Computed values

NiBi2 in P31m was studied in PBEsol, where its volume equals 23.3 Å^3/atom.

SnGe in I-4m2 (at 2 GPa) was studied in LDA, where its volume equals 22.0 Å^3/atom.

Within PBEsol, Pb2HfNbO6 in P4/mmm is found to have a volume of 13.5 Å^3/atom.

Within PBE, PrCoSb in Amm2 is found to have a volume of 22.6 Å^3/atom.

Within PBE, trigonal MoTaN in #156 is found to have a volume of 13.0 Å^3/atom. In experiments on MoTaN (P4/nmm), the volume is 12.34 Å³/atom (diffraction).

Within PET-OMAD-S+D3(BJ) (machine-learned potential), monoclinic ZrGeSiN4 in #6 is found to have a volume of 12.2 Å^3/atom.

SnWSe5 in Pmn21 (at 2.5 GPa) was studied in PBE, where its volume equals 26.1 Å^3/atom.

rhombohedral ZrAl2SrO6 in #155 (at 12 GPa) was studied in PBEsol, where its volume equals 9.6 Å^3/atom.

Within PET-MAD-S 1.6 (machine-learned potential), rhombohedral InGaN2 in #166 (-3.6% biaxial strain in the (0001) plane) is found to have a volume of 10.4 Å^3/atom.

Within PBE, half-Heusler PtTiGe is found to have a volume of 18.0 Å^3/atom.

orthorhombic AgInO in #67 was studied in BLYP (remark: doubtful: it relaxed to a cell whose proportions differ from the given one's by over 8%), where its volume equals 23.2 Å^3/atom.

Within PBEsol, Si5GeN8 in Pm (-0.75% uniaxial strain along [100]) is found to have a volume of 10.7 Å^3/atom.

tetragonal NbRuSr2O6 in #123 was studied in PBE, where its volume equals 12.9 Å^3/atom.

wurtzite AlP in P63mc (at 1 GPa) was studied in MACE-MPA-0 (machine-learned potential), where its volume equals 20.6 Å^3/atom.

Within MACE-MPA-0 (machine-learned potential), cubic Mg3Sb2P4 in #215 is found to have a volume of 25.5 Å^3/atom.

Within PET-OMat-S (machine-learned potential), trigonal CoPdFe2 in #156 is found to have a volume of 12.6 Å^3/atom.